crystal, space group, case, method, calculated electronic band gap [eV], expt.
orthorhombic TaWS4, No. 59, "freestanding sheet, 2 ML", HSE06+D3(BJ), 0.0, -
hexagonal Mg5Bi (10-10), No. 189, d_slab = 14.4 Å, AM05, 0.0, -
tetragonal LaRu2Si2N (1 0 0), No. 139, d_slab = 8.1 Å, r2SCAN, 0.0, -
trigonal Ti2Ni3Si4 (11-20), No. 164, d_slab = 7.6 Å, PBEsol, 0.0, -
tetragonal MgSc3Pd2, No. 123, -, HSE06, 0.0, -
hexagonal Y3Ni2AuIn3, No. 189, -, PBEsol+DMFT, 0.0, -
tetragonal TiMo5N6, No. 139, -, PBEsol, 0.0, -
rhombohedral NiCu3Al3, No. 160, -, r2SCAN, 0.0, -
HfPtPd2, -, "slab cut parallel to the (100) plane, thickness ≈ 10 Å, indexed as {110} in the underlying tetragonal cell, Ag substituted for the outermost Pd", HISS, 0.0, -
Ru2IrO6, -, "slab cut parallel to the (0001) plane, slab thickness ca. 8 Å, Miller indices {111} referred to the underlying cubic lattice", HSE06, 0.0, -
ScIn2GaN4, Cm, "(010) surface, 6.4 Å film", HISS, 1.3, -
monoclinic InBiS2 (1 0 0), No. 11, d_slab = 12.5 Å, r²SCAN+SOC, 0.0, -
tetragonal InSb, No. 136, -, HSE06, 0.3, "InSb (zinc blende, F-43m): band gap 0.23 eV (literature experimental data extrapolated to 0 K)"
trigonal Nb3TiC2Ge2 (11-20), No. 156, d_slab = 4.7 Å, HSE06, 0.0, -
Fe2AlCd11, Cm, -, r2SCAN, 0.0, -
trigonal MgCdZn2Te4 (11-20), No. 156, d_slab = 4.4 Å, HISS, 3.7, -
orthorhombic ZrTiAs2Te2 (1 0 0), No. 44, d_slab = 5.4 Å, r2SCAN, 0.0, -
tetragonal MgAgSn (1 1 0), No. 139, d_slab = 4.5 Å, HSE06, 0.0, -
YLuTa2O8, I-4, -, PBEsol, 4.3, -
TiTaMnIr, F-43m, "(110) surface, 6.5 Å film", rMS-RPBEl, 0.0, -
InGaAs2, R-3m, "(11-20) surface, 5.8 Å film", HSE06, 0.0, "bulk Ga0.5In0.5As (alloy, F-43m): band gap 0.75 eV"
cubic Nb6FeRu, No. 200, -, PBEsol, 0.0, -
Nb2W, -, "slab cut parallel to the (001) plane, ~10 Å thick, outermost Nb replaced by Ta", HSE06, 0.0, -
hexagonal CuAuO2 (10-10), No. 194, d_slab = 10.3 Å, HSE06, 0.0, -